First-principles data

Hf2CN (space group R-3m, rhombohedral) by isotropic Eliashberg theory in PBEsol → superconducting transition temperature from isotropic Eliashberg theory 0.8 K
SrZr3N4 (space group R-3m) by r2SCAN meta-GGA → modulus of rigidity (G) 140.9 GPa, E 344 GPa
HfBBr (space group R3m, rhombohedral) by r2SCAN+rVV10 → heat of formation -1.18 eV per atom
Na2CuAs (space group Cmcm, orthorhombic) by r2SCAN+rVV10 → lowest optical phonon frequency at Γ 99 cm⁻¹, highest optical phonon frequency for q → 0 including the nonanalytic term 309 cm⁻¹
RbNaSO3 (space group P-3m1, trigonal) by HSE06 hybrid DFT → computed direct band gap 6.37 eV
TlSn2Se2Cl (space group Pmn2_1, orthorhombic) by DD-r2SCANH with spin-orbit coupling → computed energy gap 1.03 eV
BeTeCl2 (space group I-4m2, tetragonal) by r2SCAN+rVV10 → magnetization M 0.00 μB/atom
YSi3 (space group I4/mmm) by r2SCAN, from the Fermi surface → directionally averaged Drude plasma energy 4.14 eV
TiOF (space group Pmmn) by rev-vdW-DF2 → theoretical density 3.97 g cm⁻³, decomposition energy (negative if stable) 88 meV atom⁻¹, DOS at the Fermi level 0.50 per eV per atom; vs measured: TiOF (rutile, P42/mnm): density = 4.22 g/cm³ (X-ray density, X-ray cell)
SrZn(SCN)4 (space group C2, monoclinic) by r2SCAN meta-GGA → theoretical density 2.14 g cm⁻³, decomposition energy (negative if stable) 282 meV atom⁻¹, cohesive energy of the solid 4.84 eV per atom
K2NiF6 (space group Fm-3m) by HSE06 hybrid DFT → heat of formation -2.35 eV per atom; vs measured: formation enthalpy = -2.261 eV per atom (at 298 K, by solution calorimetry)
alpha-zirconium tetrafluoride by r2SCAN meta-GGA (remark: without LO-TO splitting) → highest phonon wavenumber at q = 0 (without LO–TO splitting) 631 cm⁻¹
Pb2BrCl3 (space group R3m, rhombohedral) by DD-r2SCANH with spin-orbit coupling → computed energy gap 4.03 eV
KAuS2 (space group Pmmm, orthorhombic) by r2SCAN+rVV10 → heat of formation -0.65 eV per atom
rock salt cadmium telluride by rev-vdW-DF2 → heat of formation -0.28 eV per atom; vs measured: CdTe (F-43m): formation enthalpy = -92.5 kJ/mol (single crystal, 298 K)
BaAuSF (space group Cmme, orthorhombic) by r2SCAN+rVV10 → magnetization M 0.00 μB/atom